Computed values

r2SCAN gives NaPt$_{4}$Ge$_{2}$ (P4$_{2}$/mnm) a calculated density of 13.23 g/cm3, a formation energy ΔE$_{cp}$ relative to the most competing phases of 3 meV per atom, a cohesive energy of the solid of 5.00 eV atom⁻¹ and a density of states at the Fermi level of 0.31 per eV per atom.

r2SCAN predicts that AcHg$_{6}$ (P4/mmm) has a net spin moment of 0.00 μB per atom.

r2SCAN+DMFT at 600 K with a fixed double counting, paramagnetic, with an assumed rate for phonons gives Fe$_{5}$Co$_{3}$ (Im$\bar{3}$m) a dc resistivity ρ at T = 600 K (DMFT) of 75 μΩ·cm and a DMFT thermopower in the paramagnetic state at 600 K of -1 μV/K.

r2SCAN+U gives MgMnGe$_{2}$O$_{6}$ (C2/c) a calculated density of 4.67 g/cm3 and a formation energy ΔE$_{cp}$ relative to the most competing phases of 16 meV per atom.

r2SCAN gives Ag$_{2}$TiTe$_{3}$ (C2/m) a rigidity modulus of 17 GPa and a Young's modulus E of 45 GPa.

Measurements on InSiTe3 (P-3) find a thermal conductivity of 0.75 W/(m K) (polycrystal, 95% dense, 295 K, laser flash). Boltzmann equation in r2SCAN+rVV10 predicts that InSiTe$_{3}$ (P$\bar{3}$1m) has a fractional contribution of intermode tunnelling to κ$_{ph}$ at room temperature from the phonon Boltzmann equation in r2SCAN of 5.27 %, a ratio of maximum to minimum directional lattice thermal conductivity at room temperature from the Boltzmann transport equation with the r2SCAN functional of 2.75, a 300 K lattice thermal conductivity (LTC) in the lowest-κ direction from r2SCAN Boltzmann transport calculations of 0.90 W/mK, an average phonon linewidth-to-frequency ratio at room temperature from the Boltzmann transport equation with r2SCAN of 2.23 % and an isotropic average of the lattice thermal conductivity tensor at room temperature (Boltzmann transport, r2SCAN meta-GGA) of 1.95 W/mK.

ensemble Monte Carlo (on r2SCAN's valleys corrected by HSE06) predicts that Zn$_{2}$TeS (Cm) has a (v$_{peak}$ − v$_{d}$(2E_peak))/v$_{peak}$ for electrons of 22 %, a peak drift velocity v$_{p}$ of electrons of 1.56 10⁷ cm/s, a field E at which electron v$_{d}$ reaches 90% of v$_{max}$ of 29 kV/cm, a Monte Carlo electron mobility along the field of 660 cm²/Vs, a field E$_{peak}$ of maximum electron drift velocity of 40 kV/cm and an average energy per electron in an electric field of 100 kV/cm of 0.758 eV.

r2SCAN predicts that a (101) slab of Sc$_{6}$Fe$_{2}$Cd (Immm) has a work function φ of 3.58 eV.